Computed values

CdZnSSe (space group Pm); r²SCAN+D4+SOC; computed max. energy gap near EF 1.201 eV; computed HOMO-LUMO energy gap ΔEHL 1.201 eV; vs observed: Cd0.5Zn0.5S0.5Se0.5 (wurtzite, P63mc): band gap = 2.43 eV (film, 300 K, optical transmission)
KLaTi2O6 (space group P4/mmm), N substitutional on O (site 2 of 3), 8.33% N substitution; r²SCAN; computed max. energy gap near EF 1.098 eV; computed HOMO-LUMO energy gap ΔEHL 0.000 eV